According to MGGAC, Ag2GeS3 (Cc) has a hole mass (harmonic mean over directions) of 0.851 m_e. According to HSEsol, Li2CuVS3Se (Cm) (remark: doubtful) has a hole mass (harmonic mean over directions) of 1.290 m_e. At the HSE level, Cd2Sn2As2BiSb (C2) (ε_[100] = +1.2%, uniaxial) shows a volume of 32 Å³ per atom. According to PET-OMat-S (machine-learned potential), C49 TiSi2 (Cmcm) (ε_[001] = +4.5%, uniaxial) has a volume of 15 Å³ per atom. When unstrained TiSi2 (Fddd) is measured, the volume is 14.14 Å³/atom (diffraction). At the r²SCAN+D3(BJ) level, As4Se3 (R-3m) (under 1.5 GPa pressure) shows a lowest optical phonon at the zone centre (negative if imaginary) of 31.30 cm⁻¹. According to TM, Ge3S2Se4 (P-3m1) has a density of states within about 0.2 eV of the Fermi level of 0.111 states/eV per atom. According to r²SCAN, InRhCuHf (F-43m) has a density of 11.57 g/cm³, a mean distance to the nearest neighbour of 2.778 Å, a lattice constant a of 6.415 Å and a mean distance from the Cu site to its 8 nearest neighbours of 2.778 Å. According to r²SCAN, TiSe2 (Pbcn) (under biaxial strain of -1.6% in the (001) plane) (remark: doubtful) has a density of states within about 0.4 eV of the Fermi level of 0.374 states/eV per atom. At the GGA-PBEsol level, LiCd2GaSe4 (I-4) (remark: doubtful) shows a mean electronic relative permittivity of 6.805 and a long-wavelength refractive index (mean over directions) of 2.609. At the GGA-PBEsol level, RhBaCl6 (R-3m) shows a density of states within about 0.2 eV of the Fermi level of 0.802 states/eV per atom, a spin polarisation near the Fermi level of -26.27 % and a largest spin moment on one atom of 0.335 μB. According to PBEsol+D3, Hg4ZnCaSe4Te2 (Cm) (under 4 GPa pressure) has a computed band gap of 0.3 eV. According to r²SCAN0, PSI (P3m1) has a computed smallest direct gap of 2.522 eV. At the MS-B86bl level, GaZn2Ca3 (P4/mmm) shows a density of states within about 0.2 eV of the Fermi level of 0.530 states/eV per atom. At the GGA-PBEsol level, DyRu2P2 (I4/mmm) shows a density of states within about 0.2 eV of the Fermi level of 1.126 states/eV per atom, a spin polarisation near the Fermi level of -65.64 % and a largest spin moment on one atom of 4.684 μB. At the GGA-PBEsol level, BaSrHf3Se8 (Cm) (remark: doubtful) shows a mean electronic relative permittivity of 8.000 and a long-wavelength refractive index (mean over directions) of 2.829. At the LC-ωPBE level, SnCuScS3 (Cmc21) shows a computed band gap of 6.2 eV. According to rVV10, TiPb2S3Se3 (P3m1) has a lowest optical phonon at the zone centre (negative if imaginary) of -33.88 cm⁻¹. At the r²SCAN level, Mg5HgO6 (P4/mmm) shows an energy of formation of -2.4 eV per atom. At the DFT-LDA level, TaTi2C3 (Immm) shows a volume of 10 Å³ per atom. At the PET-OMat-S (machine-learned potential) level, PdPt2Y (P4/mmm) shows an energy of formation of -1.0 eV per atom. At the r²SCAN level, AuAsTe4 (C2/m) (under 6 GPa pressure) (remark: without LO-TO splitting) shows a top optical phonon of 172 cm⁻¹. According to r²SCAN, NbTaHfC3 (P3m1) (under biaxial strain of +2.4% in the (11-20) plane) has a volume of 12 Å³ per atom. According to r²SCAN+SOC, AgYSeTe (R-3m) has a hole mass (harmonic mean over directions) of 0.438 m_e. According to GGA-PBEsol, AlCoIrZr (F-43m) (under biaxial strain of +2.4% in the (001) plane) has a net moment of 0.2 μB per atom.